Simulation summary

Compound  Space group  Case  Theory  Remark  Result  lab value
cubic thallium iodide  -  -  WC  -  volume 34.8 Å^3/atom  volume 36.99 Å³/atom (diffraction)
copper(I) selenide  Cmcm  -  r2SCAN  -  volume 17.8 Å^3/atom  Cu2Se (F-43m): volume 16.60 Å³/atom (diffraction)
MgSiO3  R3c  -2.4% uniaxial strain along [1-100]  MACE-MPA-0 (machine-learned potential)  -  volume 8.6 Å^3/atom  unstrained MgSiO3 (Pbca): volume 10.39 Å³/atom (diffraction)
Cd$_{2}$Zn$_{2}$S$_{3}$Se  P3m1  -  PBE  -  calculated electronic band gap 1.22 eV  -
PbTe  P63/mmc  -4.5% biaxial strain in the (0001) plane  PBE  -  calculated electronic band gap 0.00 eV  unstrained PbTe (rock-salt, Fm-3m): band gap 0.3 eV
4H-silicon carbide  -  initial space group P63mc, form 1  GFN1-xTB (tight binding)  -  bulk modulus B$_{0}$ 204 GPa  bulk modulus 220 GPa (4H, 300 K, adiabatic, from measured elastic constants)
strontium hydride  Pnma  same cell size and shape as CaH$_{2}$  PBE0@PBE  -  calculated electronic band gap 4.62 eV  -
KY$_{2}$CuS$_{4}$  Cmcm  +1% biaxial strain in (001), no Poisson relaxation  PBE  doubtful: the differences between the cells may be largely numerical noise or rounding  orientationally averaged effective hole mass (harmonic average) 0.656 m_e  -